Calculated properties

Task: estimate the r²SCAN+rVV10 result for K2LiCoCl6 [C2/m].
Answer: volume 22.6 Å³/atom

Q: What does DFT (PBE) give for NaAgS [Fddd]?
A: The net magnetic moment is 0.00 μB/atom.

Q: What does HSE06 hybrid DFT give for NaErP2S6 [P-1] (remark: 4f levels left out)?
A: The calculated band gap is 3.57 eV.

Q: What does r²SCAN+rVV10 give for Na4O(OH)2 [Pbam]?
A: The calculated band gap is 1.71 eV.

Task: estimate the r²SCAN+U result for Ba3CaMn3O9 [P-6m2].
Answer: formation energy -2.62 eV/atom

Task: estimate the HSE06 hybrid DFT result for KO2 [Immm].
Answer: volume 17.8 Å³/atom
Experimentally, KO2 (I4/mmm) has a volume of 18.16 Å³/atom (diffraction).

Q: What does DFT (PBE) give for Li2Si [R-3m]?
A: The net magnetic moment is 0.00 μB/atom.

Q: What does r²SCAN+D4 give for ZrTaNbTe6 [P312]?
A: The net magnetic moment is 0.00 μB/atom.

Q: What does r²SCANh give for LuSbO4 [P2/c]?
A: The net magnetic moment is 0.00 μB/atom.

Task: estimate the r2SCAN meta-GGA result for TiMnCuBe3 [R3m].
Answer: largest atomic moment 3.11 μB, magnetisation 0.36 T, size of the spin polarisation at Fermi level 92 % and lead of parallel spins over the best other order 247 meV per magnetic atom

Q: What does r²SCAN+U give for LaCoO3 [R-3c] (non-spin-polarized)?
A: The shear modulus is 100 GPa and the Young's modulus is 257 GPa.
Experimentally, LaCoO3 (R-3c) has a Young's modulus of 83 GPa (ceramic).

Q: What does r2SCAN meta-GGA give for NaCr4VS8 [Cm]?
A: The density is 3.48 g/cm³ and the cohesive energy is 4.22 eV/atom.

Q: What does PBEsol, harmonic give for NiB [I4/mmm]?
A: The lowest optical phonon at Γ (negative if imaginary) by PBEsol is 185 cm⁻¹, the highest phonon at Γ without the LO shift by PBEsol is 947 cm⁻¹, the lowest phonon among the waves that double the cell (negative if imaginary) by PBEsol is 3 cm⁻¹, the most imaginary phonon (negative, or 0 if there is none) by PBEsol is -39 cm⁻¹ and the top of the phonon spectrum by PBEsol is 947 cm⁻¹.

Q: What does r²SCAN+rVV10 give for LiPdRuF6 [P312]?
A: The calculated band gap is 0.85 eV.

Task: estimate the r2SCAN meta-GGA result for MnCo2H3 [Cmmm].
Answer: density 7.28 g/cm³, cohesive energy 3.29 eV/atom and states at Fermi level 0.26 per eV per atom

Task: estimate the DFT (PBE) result for LiGd2AsO6 [P21/c].
Answer: net magnetic moment 0.00 μB/atom

Task: estimate the r²SCAN+rVV10 result for CsTaCl6 [P4/nmm].
Answer: density 3.46 g/cm³, energy above competing phases 29 meV/atom and cohesive energy 4.02 eV/atom

Q: What does r²SCAN+rVV10 give for TaI2Cl2 [Immm]?
A: The density is 5.57 g/cm³, the energy above competing phases is -18 meV/atom and the cohesive energy is 3.89 eV/atom.

Task: estimate the r2SCAN meta-GGA result for ordered Cs0.75Rb0.25I [Im-3m].
Answer: density 4.31 g/cm³, energy above competing phases 12 meV/atom and cohesive energy 2.73 eV/atom

Task: estimate the r2SCAN meta-GGA result for K2MnTe2 [Ibam].
Answer: net magnetic moment 0.00 μB/atom

Task: estimate the r²SCAN+rVV10 result for Cs4Cu2Fe4O9 [P-1].
Answer: largest atomic moment 3.48 μB, magnetisation 0.00 T and lead of parallel spins over the best other order -449 meV per magnetic atom

Task: estimate the DFT (PBE) result for Na5HoTe4 [Pmmn] (remark: 4f moments left out).
Answer: net magnetic moment 0.00 μB/atom

Task: estimate the r²SCAN+rVV10 result for Y6RuI10 [P-1].
Answer: net magnetic moment 0.00 μB/atom

Task: estimate the HSEsol result for KZnSb [P63/mmc].
Answer: calculated band gap 1.33 eV